Compound  Symmetry  Case  measured  Method  Result
CoB  Pnma  -  -  r2SCAN meta-GGA  net magnetic moment μ 0.00 μB per atom
Au1 Pb1 Sr1 (110) surface  No. 216  -  -  r2SCAN meta-GGA  surface energy per unit area 0.58 J m-2
β-CuI  No. 164  -  CuI (sphalerite, F-43m): band gap 3.06 eV (298 K)  HSE06+D3  calculated E_gap 2.96 eV
B4 Th1 V1  No. 65  -  -  r2SCAN meta-GGA  atomic volume 11.0 Å³ per atom
Ca1 Li2 O2  No. 62  -  -  r2SCAN meta-GGA  atomic volume 9.9 Å³ per atom
α-PbO2-type TiO₂  -  element: Ti  -  PBEsol+U+V  mean linear-response U 6.21 eV; average metal–ligand intersite Hubbard V from linear response 1.32 eV; fraction of d character at the top of the valence band in PBEsol+U+V 4 %
Ge–35% Si alloy with gallium doping of 10^19.4 cm⁻³, grown at 850 °C under a hydrogen partial pressure of 10^−1.5 bar and post-annealed at 650 °C  -  -  -  HSE (25% exact exchange in Si, 33% in Ge)  acceptor level measured from the valence-band edge 0.0244 eV
Zn-doped GaSb (10^19.52 cm⁻³) grown at 550 °C with an anion share of 0.5  -  -  -  HSE (33% exact exchange) defect energies in mass action  log10 hole carrier concentration (cm-3) 19.52; log10(compensating charge concentration [cm^-3]) 13.19; log10 of the solubility limit in cm⁻³ 20.40; dopant supersaturation -0.424 eV
Au₃Pd/Pd/Pt(111) slab strained by −1% and held at 150 °C  -  -  -  VASP (RPBE)  energy change of the most favourable swap with the second atomic layer 0.28 eV; ΔE_ads(CO) -0.893 eV; ν_M–CO (atop) 406 cm-1; C–O stretching mode of atop-bound CO 2071 cm-1
tin-doped Al₁₄Ga₃₄N₄₈ subjected to +2% strain  -  -  -  HSE (32% exact exchange) with Kumagai-Oba charge correction  depth of the (+/−) level -0.287 eV; defect correlation energy U 0.649 eV
ScAlCO  P63mc  (10-10) surface  -  band alignment in G0W0 (on r²SCAN's bands)  G₀W₀ ionisation potential (IP) 4.83 eV; EA (G0W0, most stable surface) 2.26 eV
TaC on 1.2 nm HfO2 and 0.4 nm SiO2, oxygen plane with 2 C and 1 N  -  -  -  Ours   (LDA)  gate-source threshold voltage 0.468 V; channel charge density 5.31 10¹²/cm²; Φ_m,eff 4.65 eV; ideal work of adhesion 8.92 J m-2
Hf1 Zr2 (310) surface  No. 63  -  -  r2SCAN meta-GGA  workfunction 3.75 eV
InSe, doped with 10^17.55 cm⁻³ Cd, grown at 650 °C with anion share 1  -  -  -  Ours   (r²SCAN)  log10 hole carrier concentration (cm-3) 17.41; log10(compensating charge concentration [cm^-3]) 14.86; dopant supersaturation -0.00763 eV
F6 Th1 Tl2  No. 189  -  -  r2SCAN meta-GGA  mass per unit volume 7.98 g cm⁻³; energy above the convex hull of competing phases 0 meV atom⁻¹; E_coh per atom 5.06 eV/atom
Ge1 Li1 Ru1 (010) surface  No. 63  -  -  RPBE  RPBE adsorption energy of H 0.18 eV
NC–Si–Si(NH)–CH3 dimers at −2% strain  -  -  -  VASP (PBE, half hole)  ΔE_B(Si 2p) of the right atom 0.57 eV
KVO3·H2O  Pna21  -  -  r2SCAN meta-GGA  E_ST (electron) 0.63 eV; self-trapped electron level depth 1.46 eV; depth of the self-trapped electron level on V 1.46 eV
B1 F4 Tl1  No. 141  -  -  HSE06 hybrid DFT  calculated lowest direct bandgap 7.15 eV
Hg center in Al₈Ga₂₈N₃₆  -  -  -  VASP (PBE+U)  log10 of the capture coefficient for holes -10.3 cm³/s; peak temperature in deep level transient spectroscopy 554 K; electron capture coefficient (radiative) 0.348 10⁻¹³ cm³/s
In2 Mg1 Se4  No. 82  -  -  r²SCAN+rVV10  net magnetic moment μ 0.00 μB per atom
Ge4 Na2 O9  No. 5  -  -  r2SCAN meta-GGA  enthalpy of formation -1.85 eV/atom
YZrSi2  Pmmn  -  -  r2SCAN meta-GGA  mass per unit volume 5.01 g cm⁻³; energy above the convex hull of competing phases 60 meV atom⁻¹; E_coh per atom 5.67 eV/atom; DOS at the Fermi level 0.47 per eV per atom
three-coordinated O vacancy next to the Ga dopant in ZrO₂ (Δμ(O) = −3 eV)  -  -  -  VASP (HSE06 single points, Freysoldt)  adiabatic detrapping energy of the first captured electron 1.09 eV; relaxation energy for the first trapped electron 1.17 eV; optical trap energy of the first electron 2.26 eV; E_binding 1.14 eV
Cu1 Ge1 Mg1  No. 129  -  -  DFT (PBE)  enthalpy of formation -0.19 eV/atom
Ba2 Rh1 (331) surface  No. 225  -  -  DFT (PBE)  workfunction 2.29 eV
B2 La1 Rh3  No. 191  -  volume 13.63 Å³/atom (diffraction)  r2SCAN meta-GGA  atomic volume 13.7 Å³ per atom
Al1 Lu1 S3  No. 62  -  -  HSE06 hybrid DFT  calculated E_gap 3.80 eV
fourfold vacancy beside Sn and Ga in Y2O3 at Δμ(O) = −2 eV  -  -  -  Ours   (r²SCAN, Freysoldt)  adiabatic detrapping energy of the first captured electron 2.80 eV; optical trap energy of the first electron 4.33 eV
rhombohedral double perovskite Pb₂ScTaO₆  -  -  -  r2SCAN meta-GGA  mass per unit volume 8.98 g cm⁻³; energy above the convex hull of competing phases 12 meV atom⁻¹; E_coh per atom 6.06 eV/atom
Ge2 N3 Na1  No. 36  -  -  r2SCAN meta-GGA  m*_e along the lightest axis 0.26 m0; m*_e along the heaviest axis 0.31 m0; conduction-band density of states effective mass 0.28 m0; interband spacing to the next-higher band at the electron band edge 1.98 eV; minimum energy separation to the next conduction band for states near the CBM 1.82 eV; minimum eigenvalue of the hole effective-mass tensor 1.69 m0
I1 Na1 O3  No. 62  -  formation enthalpy -481.8 kJ/mol (298.15 K, National Bureau of Standards evaluation of thermochemical measurements)  r²SCAN+rVV10  enthalpy of formation -1.01 eV/atom